Computed values

When MnCo (P-6m2) (+3% uniaxial strain along [0001]) is calculated with MEAM (force field), the cell volume per atom is 11.6 A^3/atom.
When PbGeSbAs (No. 160) is calculated with rev-vdW-DF2, the cell volume per atom is 28.1 A^3/atom.
When ScNb₃Al₁₂ (No. 99) is calculated with MACE-MPA-0 (machine-learned potential), the cell volume per atom is 16.0 A^3/atom.
When Ti2Ag (P63/mmc) is calculated with MACE-MPA-0 (machine-learned potential), the cell volume per atom is 17.7 A^3/atom.
When LiNbO₃ (No. 12) (biaxial ε∥ = +2%, (001) plane) is calculated with DFT (PBE), the cell volume per atom is 13.3 A^3/atom. Experiment gives unstrained LiNbO3 (R3c) a volume of 10.61 Å³/atom (293 K, diffraction).
We ran PET-OMat-S (machine-learned potential) on HfZrN (No. 6) (biaxial ε∥ = -1.5%, (001) plane) and found that its cell volume per atom is 15.7 A^3/atom.
We ran MACE-MPA-0 (machine-learned potential) on pyrochlore Lu₂Ti₂O₇ and found that its cell volume per atom is 11.5 A^3/atom.
When ZrTi6PtSi8 (Pm) (+1.5% uniaxial strain along [001]) is calculated with r2SCAN meta-GGA, the cell volume per atom is 15.3 A^3/atom.
We ran SevenNet-0 (machine-learned potential) on Zr₂Ti₂VN₅ (No. 166) (biaxial ε∥ = +0.8%, (0001) plane) and found that its cell volume per atom is 10.7 A^3/atom.
We ran PET-OMat-S (machine-learned potential) on MnCoBi (No. 62) and found that its cell volume per atom is 17.9 A^3/atom.
We ran DFT (PBE) on PtAg (No. 194) and found that its cell volume per atom is 16.4 A^3/atom.
We ran PET-OMat-S (machine-learned potential) on Fe₅B₂Ge (No. 140) and found that its cell volume per atom is 10.1 A^3/atom.